First-principles data

Formula & Space group & System & Functional & Remark & Average volume per atom [Å^3/atom] & measured \\
\hline
AuRhHf4 & P4/mmm, #123 & - & r2SCAN & - & 19.5 & - \\
Ba4MgIn & P4/mmm & - & PBEsol & - & 45.2 & - \\
cubic germanium telluride & Fm-3m, #225 & - & PET-MAD-S 1.6 (machine-learned potential) & - & 26.6 & volume 26.81 Å³/atom (diffraction) \\
Nb2O2IBr3 & P1, #1 & uniaxial strain ∥ [010]: +1% & rVV10 & - & 24.4 & - \\
chromium disilicide (CrSi2) & Fddd, #70 & (001) in-plane biaxial strain of +1% & PBEsol & - & 11.7 & unstrained CrSi2 (P6422): volume 12.02 Å³/atom (diffraction) \\
PtTiSi & P6_3mc, #186 & - & MS1 & - & 15.2 & - \\
Ga2InP3 & I-4m2, #119 & - & PBEsol+D3 & - & 21.7 & - \\
MgCdZn3S5 & R3m & +1% uniaxial strain along [1-100] & PBEsol & - & 21.0 & - \\
In2AuAgZr8 & C2/m, #12 & (001) in-plane biaxial strain of +3% & PBEsol & - & 21.4 & - \\
VSnSe2Te2 & P3m1, #156 & - & r2SCAN+rVV10 & - & 26.1 & - \\
lanthana (La2O3) & R-3c, #167 & - & PET-OMAD-S (machine-learned potential) & - & 18.0 & La2O3 (Ia-3): volume 18.62 Å³/atom (diffraction) \\
AlGaZnSc & Pmmm, #47 & - & SevenNet-l3i5 (machine-learned potential) & - & 17.0 & - \\
C15 Co2Zr & - & uniaxial strain ∥ [001]: -1.6% & MS2 & - & 13.1 & unstrained Co2Zr (Fd-3m): volume 13.89 Å³/atom (diffraction) \\
Sn3Si7 & I-4m2, #119 & (001) in-plane biaxial strain of -0.5% & LDA & - & 23.3 & - \\
CaYCu2Ge2 & P-3m1 & - & r2SCAN & doubtful: it relaxed to a cell whose proportions differ from the given one's by over 8% & 20.0 & - \\
tetragonal PTO & - & uniaxial strain ∥ [100]: -3.6% & AM05 & - & 13.2 & unstrained PbTiO3 (P4mm): volume 12.63 Å³/atom (diffraction) \\
zircon-type scandium vanadate & - & at 8 gigapascals & optB88-vdW & - & 11.4 & ScVO4 (I41/amd) at ambient pressure: volume 11.79 Å³/atom (296 K, diffraction) \\
ScAl2CNO & R-3m & - & r2SCAN+rVV10 & - & 11.1 & - \\
MoTiSSe3 & P3m1, #156 & - & BEEF-vdW & - & 22.4 & - \\
Al4Hf3B2 & R32, #155 & - & optB88-vdW & - & 15.3 & - \\
HgCd3STe3 & P3m1, #156 & uniaxial strain ∥ [11-20]: -1.5% & r2SCAN & - & 32.6 & - \\
Mg2YSnN & P4/mmm & - & r2SCAN & - & 18.5 & - \\
In7P2As3Sb2 & R3m & -0.75% uniaxial strain along [1-100] & PBEsol & - & 29.1 & - \\
CaPd2SiAs & I4mm & - & HSE06 & - & 17.9 & - \\
AuLuO & P4/nmm, #129 & - & PBEsol & - & 16.5 & - \\
Ni3Hf5 & P4/mmm, #123 & - & PBEsol & - & 17.0 & - \\
NiRh2Al & P4/mmm, #123 & - & N12 & - & 12.6 & - \\
silver gallium telluride (AgGaTe2) & I-42d, #122 & uniaxial strain ∥ [110]: -2.25% & PBEsol & - & 29.6 & unstrained AgGaTe2 (I-42d): volume 29.51 Å³/atom (diffraction) \\
YSeI & Pmmn, #59 & (001) in-plane biaxial strain of -1% & sX-LDA & - & 33.8 & - \\
BaAuGa3 & I4mm & - & r2SCAN-L & - & 23.0 & - \\
BiAg3Se4 & P-43m, #215 & - & OFR2 & - & 27.5 & - \\
GaIn3AsPSb2 & Cm, #8 & - & PBEsol & - & 29.0 & - \\